Simulation summary

Calculations on Hf1 Ni2 Si2 [#69] with PBEsol yield a mean atomic volume of 13.2 Å³ per atom.
With PET-OMat-S (machine-learned potential), we obtain for Bi3 Ga3 In2 Sb2 [#5] a Debye temperature (elastic) of 176.7 K.
Calculations on Ba2In2O5 [P4/mmm] with MS2 yield a calculated energy band gap of 0.35 eV. When Ba2In2O5 (Ima2) is measured, the optical gap is 2.94 eV (at an unstated temperature, by diffuse reflectance spectroscopy, on a polycrystal).
Calculations on InAl4SbAs4 [Imm2] with PBE0+SOC yield a calculated energy band gap of 2.14 eV.
With LDA, we obtain for MgB2GeO6 [R-3] (+3% biaxial strain in the (11-20) plane) a strain energy per atom of 15.65 meV/atom and a mean in-plane normal stress in the tension-positive convention of 9.219 GPa.
With HSE06+BSE, we obtain for MgS [P42/mnm] (+2% biaxial strain in the (110) plane) a RI at 589 nm (incl. excitons) of 2.245. In experiments on unstrained MgS (B1, Fm-3m), the refractive index is 2.271 (at 589 nm).
Calculations on Ag1 Ba1 Sr1 [#107] with PBEsol yield an ab-plane ρ × λ of 16.43 10⁻¹⁶ Ω m², a ρ0 × λ (∥ c) of 19.46 10⁻¹⁶ Ω m², an isotropic Poisson ratio (VRH) of 0.262, a polycrystalline longitudinal sound velocity of 2.619 km/s, an isotropic aggregate VS of 1.487 km/s and a Debye temperature (elastic) of 146.6 K.
With HSE06, we obtain for C1 Ge1 Ta2 [#194] a formation energy from the elements of -0.61 eV atom⁻¹.